First-principles data

| formula | symmetry | functional | result | experiment |
|---|---|---|---|---|
| orthorhombic RuSbAs | Pmn2_1 | r²SCAN | ∂Eg/∂p 4.0 meV/GPa; theoretical dE_g/d ln V -0.56 eV; theoretical dE_g^dir/d ln V -0.88 eV; bulk modulus −V(∂P/∂V) 140 GPa | - |
| monoclinic C5H6BiCl4N | Cc | r2SCAN+rVV10 | ∂Eg/∂p -70.1 meV/GPa; theoretical dE_g/d ln V 0.94 eV; theoretical dE_g^dir/d ln V 0.92 eV; bulk modulus −V(∂P/∂V) 13.4 GPa | - |
| MnMoS4 | Cmm2 | r2SCAN+rVV10 | ∂Eg/∂p -14.0 meV/GPa; theoretical dE_g/d ln V 0.48 eV; theoretical dE_g^dir/d ln V -0.53 eV; logarithmic volume derivative of the magnetic moment 0.87; bulk modulus −V(∂P/∂V) 34.6 GPa | - |
| triclinic Mn5Cr4O12 | P-1 | r2SCAN+U | ∂Eg/∂p 2.0 meV/GPa; theoretical dE_g/d ln V -0.35 eV; logarithmic volume derivative of the magnetic moment 0.22; bulk modulus −V(∂P/∂V) 178 GPa | - |
| monoclinic BiTeO4 | C2 | r²SCAN | ∂Eg/∂p 23.8 meV/GPa; theoretical dE_g/d ln V -1.89 eV; theoretical dE_g^dir/d ln V -0.96 eV; bulk modulus −V(∂P/∂V) 79.5 GPa | - |
| monoclinic Sr3LaCo2O8 | Cm | r2SCAN+U | ∂Eg/∂p -0.9 meV/GPa; theoretical dE_g/d ln V 0.12 eV; theoretical dE_g^dir/d ln V 0.15 eV; logarithmic volume derivative of the magnetic moment 0.30; bulk modulus −V(∂P/∂V) 140 GPa | - |
| orthorhombic ZnCrO4 | Cmcm | r²SCAN | ∂Eg/∂p -20.9 meV/GPa; theoretical dE_g/d ln V 1.56 eV; theoretical dE_g^dir/d ln V 1.56 eV; bulk modulus −V(∂P/∂V) 74.3 GPa | - |
| zincblende BeSe | - | r²SCAN | ∂Eg/∂p -25.8 meV/GPa; theoretical dE_g/d ln V 2.05 eV; theoretical dE_g^dir/d ln V -7.91 eV; bulk modulus −V(∂P/∂V) 79.7 GPa | bulk modulus = 92.2 GPa (zinc blende (B3), powder, 300 K) |